DFT results

[HSEsol] indium gallium aluminum antimonide InGa2Al3Sb6 (P3m1, trigonal), at 1 GPa: calculated smallest direct gap = 0.852 eV
[r2SCAN+D3(BJ)] barium magnesium fluoride BaMgF4 (Cmcm, orthorhombic): calculated smallest direct gap = 8.159 eV; vs experiment: BaMgF4 (Cmc21): optical gap 9.5 eV (absorption onset from transmission and excitation spectra)
[DD-RSH-CAM] double perovskite Cs2AgInF6 (Fm-3m): calculated smallest direct gap = 7.467 eV
[optB88-vdW] Hf4SSe7 (P3m1, trigonal): calculated smallest direct gap = 1.287 eV